YbMn2Ge2 (I4/mmm), biaxially strained by +1.6% in the (001) plane by DFT (PBEsol) (remark: not the ground state) => average volume per atom 16.4 A^3/atom [lab value: unstrained YbMn2Ge2 (I4/mmm): volume 17.89 Å³/atom (diffraction)]
CBrN (P4/nmm) by r2SCAN+D3(BJ) => average volume per atom 22.6 A^3/atom
Ca2TiO4 (P4_122) by DFT (r2SCAN) => average volume per atom 13.6 A^3/atom
ZrNiPdSi2 (I-4m2) by DFT (PBEsol) => average volume per atom 14.5 A^3/atom
ZrNi8 (I4/mmm), spin-restricted by DFT (PBEsol) => average volume per atom 11.4 A^3/atom
Au2CdSiSe4 (I-42m) by rSCAN => average volume per atom 25.4 A^3/atom
Ti2Al3Ir3 (R-3m) by hybrid DFT (HSE06) => average volume per atom 14.7 A^3/atom
KMnVF6 (P312) by DFT (PBEsol) => average volume per atom 15.9 A^3/atom
ZrTi2Mo (P4/mmm) by EAM (force field) (remark: doubtful: it relaxed to a cell whose proportions differ from the given one's by over 8%) => average volume per atom 17.8 A^3/atom
CuPtNi2Al2 (Amm2) by hybrid DFT (HSE06) => average volume per atom 12.6 A^3/atom
MgZnO2 (Cm), biaxially strained by +0.8% in the (001) plane by PET-OMat-S (machine-learned potential) => average volume per atom 12.4 A^3/atom
As2Se3 (C2/m), under uniaxial strain of +2% in the [010] direction by rev-vdW-DF2 => average volume per atom 24.1 A^3/atom [lab value: unstrained As2Se3 (C2/m): volume 23.13 Å³/atom (diffraction)]
PtPdSi2 (P2_1/m), biaxially strained by +3.6% in the (010) plane by PET-OMAD-S (machine-learned potential) => average volume per atom 15.0 A^3/atom
CoBr3 (C2/m) by rev-vdW-DF2 => average volume per atom 24.0 A^3/atom
tetragonal MoB, under uniaxial strain of -1.5% in the [001] direction by DFT (r2SCAN) => average volume per atom 10.2 A^3/atom [lab value: unstrained MoB (I41/amd): volume 10.23 Å³/atom (diffraction)]
Al4NP2As (Pmm2) by mBEEF => average volume per atom 17.8 A^3/atom